When Fe₃AlInSi₃ [P1̄, No. 2] (under biaxial strain of -1% in the (001) plane) is calculated with MACE-MPA-0 (machine-learned potential), the volume per atom is 12.7 Å^3/atom.
When C₁₂H₁₆CdN₂S₈ [C2/m, No. 12] is calculated with r2SCAN+D3(BJ) (remark: doubtful), the m_h* (harmonic average over directions) is 3.106 m0.
Measurements on SeO3 (P-421c) at ambient pressure find a = 9.636, c = 5.28 Å (diffraction) and a density of 3.44 g/cm³. We ran r2SCAN+D3(BJ) on SeO₃ [P4̄2₁c, No. 114] (at 2 GPa) and found that its unit-cell parameter a is 9.419 Å, its c-axis lattice parameter is 4.833 Å, its ρ is 3.934 g cm⁻³, its average nearest-neighbor distance is 1.639 Å, its distance from selenium to the closest atom in its first coordination shell is 1.587 Å and its first-shell Se bond distance (max.) is 1.593 Å.
We ran DFT (PBEsol) on pyrochlore-type In₂Si₂O₇ (at 10 GPa) and found that its average electron effective mass is 0.29 m0.
We ran MACE-MPA-0 (machine-learned potential) on SrNi₃B [Imma, No. 74] and found that its formation energy is -0.25 eV/atom.
We ran HSE06 hybrid DFT on Li₂Ge₂Se₃ [C2/m, No. 12] and found that its unit-cell parameter a is 13.39 Å, its lattice parameter b is 4.108 Å, its c-axis lattice parameter is 6.712 Å, its ρ is 3.978 g cm⁻³, its average nearest-neighbor distance is 2.491 Å and its β angle of the conventional unit cell is 116.5 deg.
We ran HSE06+D3(BJ) on C₁₀H₆Br₂AgI₄N₂ [P1̄, No. 2] (remark: doubtful: it includes the strain energy of another functional's geometry) and found that its formation energy is 0.02 eV/atom.
We ran SCAN+rVV10 on In3As2Sb [Immm] (remark: doubtful: it includes the strain energy of another functional's geometry) and found that its formation energy is -0.06 eV/atom.
We ran DFT (PBEsol) on Al₇P₄Sb₃ [R3, No. 146] and found that its incompressibility is 70 GPa.
When SbTeSe₃ [P2₁/m, No. 11] is calculated with HSE06 hybrid DFT, the computed bandgap is 0.00 eV.
When Hf₄BP₃ [Pm3̄m, No. 221] is calculated with SevenNet-0 (machine-learned potential), the formation energy is -1.11 eV/atom.
When In2B2PAsSb2 [Amm2] is calculated with r2SCAN meta-GGA, the formation energy is 0.19 eV/atom.
When InNiGaF6 [P312] is calculated with rMS-RPBEl (remark: doubtful: it includes the strain energy of another functional's geometry), the formation energy is -2.01 eV/atom.
When CuBiO₂ [P2₁/m, No. 11] (under biaxial strain of -2.25% in the (001) plane) is calculated with DFT (PBEsol), the unit-cell parameter a is 5.898 Å, the lattice parameter b is 3.504 Å, the c-axis lattice parameter is 6.628 Å, the ρ is 8.088 g cm⁻³, the average nearest-neighbor distance is 1.909 Å and the distance from bismuth to the closest atom in its first coordination shell is 2.192 Å.
When SnGe3Se3Te [Amm2] (-1% biaxial strain in the (100) plane) is calculated with DFT-LDA, the strain energy is 1.675 meV per atom and the average of the two in-plane principal stresses (tension taken as positive) is -1.115 GPa.
When La₅Bi₄Sb [Immm, No. 71] is calculated with r2SCAN meta-GGA, the near-Fermi-level density of states (DOS, window half-width ≈ 0.2 eV) is 0.076 states/eV per atom.